Formula & Space group & Case & Theory & Remark & Result & experimental value \\
\hline
HfN$_3$Ti$_2$ & P$\bar{3}$m1, no. 164 & - & PET-OMAD-S (machine-learned potential) & - & average volume per atom 10.0 Å³/atom & - \\
BiO$_6$Pb$_2$Ta & Pmm2, no. 25 & at a pressure of 1.5 GPa & DFT (PBEsol) & doubtful & hole effective mass (harmonic mean over directions) 1.232 m_e & - \\
AuBr$_3$Cu$_2$ & P3m1, no. 156 & lattice fixed to that of AuCu$_2$Cl$_3$ & DFT-LDA & - & calculated lowest direct band-gap energy E$_{dir}$ 0.268 eV & - \\
BaAl2HfO6 & I-42m & - & HSE06@PBE & - & calculated bandgap energy 5.15 eV & - \\
Pt2CuAl & P4/mmm & -1.5% uniaxial strain along [110] & DFT-LDA & doubtful & average strain perpendicular to the loading direction 0.492 % & - \\
Ge$_2$Li$_7$ & Cmmm, no. 65 & lattice fixed to that of Li$_7$Sn$_2$ & AM05 & - & average DOS within approximately ±0.4 eV of the Fermi level 0.177 states/eV per atom & - \\
cubic BH$_4$Na & F$\bar{4}$3m, no. 216 & - & DFT (PBE) & - & average volume per atom 9.7 Å³/atom & - \\
GeN$_2$OSi & Cc, no. 9 & Cc configuration, 43% heteroatomic pairs & DFT (PBEsol) & - & formation energy -1.20 eV/atom & - \\
In$_3$Mg & P4/mmm, no. 123 & Cmmm starting structure & MS2 & doubtful: it includes the strain energy of another functional's geometry & formation energy -0.04 eV/atom & - \\
O$_6$PbSrTiZr & Pmm2, no. 25 & uniaxial [001] strain of +3%, laterally clamped & SCAN & - & calculated bandgap energy 2.81 eV & - \\
Al5As4Sb & I-4m2 & - & DFT-LDA & - & calculated lowest direct band-gap energy E$_{dir}$ 1.095 eV & - \\
Mo$_2$SeTe$_3$ & Pm, no. 6 & +2% (001) biaxial strain & rev-vdW-DF2 & - & average DOS within approximately ±0.4 eV of the Fermi level 0.398 states/eV per atom; energy relative to the unstrained structure 8.737 meV/atom; half-trace of the in-plane stress tensor (compression negative) 2.841 GPa & - \\
BaO$_6$SrTiZr & Pmm2, no. 25 & -1.6% uniaxial deformation along [001] & DFT (PBEsol) & - & electron band mass 0.60 m_e & - \\
HfN$_3$WZr & P3m1, no. 156 & - & DFT (PBE) & - & calculated bandgap energy 0.00 eV & - \\
osbornite (NTi) & - & - & PBE+rVV10L & - & average volume per atom 9.5 Å³/atom & volume = 9.49 Å³/atom (diffraction) \\
Zr3Cl4F2 & - & sheet & AM05 & - & electron affinity (EA) 2.86 eV & - \\